At the optPBE-vdW level, Cs$_{2}$HgSe$_{2}$ (space group C2/m) shows a volume of 44 Å³ per atom. Measurements on Cs2HgSe2 (Pbam) find a volume of 39.83 Å³/atom (100 K, diffraction).
According to PBEsol, Nb5CrMn4 (space group P4/mmm) (-1.5% biaxial strain in the (001) plane) has a volume of 14 Å³ per atom.
According to CHGNet 0.3.0 (machine-learned potential), In$_{2}$VAsO$_{8}$ (space group I-4) has a volume of 11 Å³ per atom.
At the MACE-MPA-0 (machine-learned potential) level, Ta$_{6}$MoW$_{4}$Ni (space group Imm2) shows a volume of 17 Å³ per atom.
At the r2SCAN level, Ag$_{3}$TeSe$_{4}$ (space group Cmmm) ([001] axis strained uniaxially by +1%) shows a volume of 22 Å³ per atom.
According to PBEsol, TiScO3 (space group Pm-3m) has a volume of 11 Å³ per atom.
At the EAM (force field) level, FeCo (space group R-3m) shows a volume of 11 Å³ per atom. Measurements on FeCo (Pm-3m) find a volume of 11.66 Å³/atom (diffraction).
According to r2SCAN, Rb$_{3}$NbO$_{8}$ (space group I-42m) has a volume of 17 Å³ per atom.
According to PET-MAD-S 1.6+D3(BJ) (machine-learned potential), C$_{18}$H$_{4}$F$_{4}$N$_{4}$S$_{4}$ (space group P-1) (P = 3 GPa) has a volume of 10 Å³ per atom. As measured, C18H4F4N4S4 (P-1) at ambient pressure has a volume of 12.15 Å³/atom (93 K, diffraction).
According to MACE-MPA-0 (machine-learned potential), YCo$_{2}$NiGa$_{4}$ (space group R-3m) ([0001] axis strained uniaxially by -0.5%) has a volume of 15 Å³ per atom.
According to MACE-MPA-0 (machine-learned potential), Co$_{7}$In (space group Fm-3m) (P = 7.5 GPa) has a volume of 12 Å³ per atom.
At the MACE-MPA-0 (machine-learned potential) level, PtCo3Al4 (space group P4/mmm) shows a volume of 12 Å³ per atom.
At the r2SCAN level, Pu2O2Te (space group P-3m1) shows a volume of 20 Å³ per atom.
At the LDA level, YNi2B2 (space group Fddd) shows a volume of 12 Å³ per atom.
According to PBEsol, Mo$_{3}$B$_{2}$ (space group P4/mbm) has a volume of 11 Å³ per atom.
At the SG4 level, ordered FrZn$_{0.5}$Cd$_{0.5}$As (space group P-6m2) shows a volume of 33 Å³ per atom.